Computed values

La₅Ag in P4/mmm, tetragonal (+3% isotropic strain within the (110) plane) was studied in MS-B86bl, where its density of electronic states g(E) within roughly 0.2 eV on either side of the Fermi level equals 1.563 states/eV per atom, its energy relative to the unstrained structure equals 5.845 meV/atom and its average of the two in-plane principal stresses (tension taken as positive) equals 1.002 GPa. YPdAs in P63mc was studied in WC, where its density of electronic states g(E) within roughly 0.2 eV on either side of the Fermi level equals 0.168 states/eV per atom. SnPbGe₂Te₆ in P312, trigonal (+1% (0001) biaxial strain, out-of-plane dimension fixed) was studied in HSE12s+SOC, where its density of electronic states g(E) within roughly 0.2 eV on either side of the Fermi level equals 0.210 states/eV per atom. Within DFT (LDA), Sc₄Ir₂Pt in R-3m, rhombohedral is found to have a density of electronic states g(E) within roughly 0.2 eV on either side of the Fermi level of 0.516 states/eV per atom. Within rVV10, 2H-NbSe2 in P63/mmc (+3% biaxial strain in the (0001) plane) is found to have a density of electronic states g(E) within roughly 0.2 eV on either side of the Fermi level of 1.094 states/eV per atom, an energy relative to the unstrained structure of 21.13 meV/atom and an average of the two in-plane principal stresses (tension taken as positive) of 4.578 GPa. Within DFT-HSE06, NiAs-type PtSn in P6₃/mmc, hexagonal is found to have a density of electronic states g(E) within roughly 0.2 eV on either side of the Fermi level of 0.306 states/eV per atom and an average vF of 11.65 10⁵ m/s. Within r2SCAN+rVV10, L10 FePt in P4/mmm, tetragonal (uniaxially strained by +1% along [100]) is found to have a density of electronic states g(E) within roughly 0.2 eV on either side of the Fermi level of 0.626 states/eV per atom, an average vF of 5.269 10⁵ m/s, a spin polarization near the Fermi level of -57.37 %, a maximum site-projected spin moment of 3.256 μ_B, an energy relative to the unstrained structure of 1.417 meV/atom and a uniaxial stress σ (positive in tension) of 3.222 GPa. As measured, FePt (P4/mmm) has an ordered moment of 2.8 μB (for Fe, by neutron diffraction, on a bulk sample). Within DFT-HSE06, B2 NiAl in Pm-3m, cubic (under +2.25% shear between [001] and [110]) is found to have a density of electronic states g(E) within roughly 0.2 eV on either side of the Fermi level of 0.300 states/eV per atom, an average vF of 9.633 10⁵ m/s, an energy relative to the unstrained structure of 2.277 meV/atom and a shear component of the stress tensor of 2.752 GPa.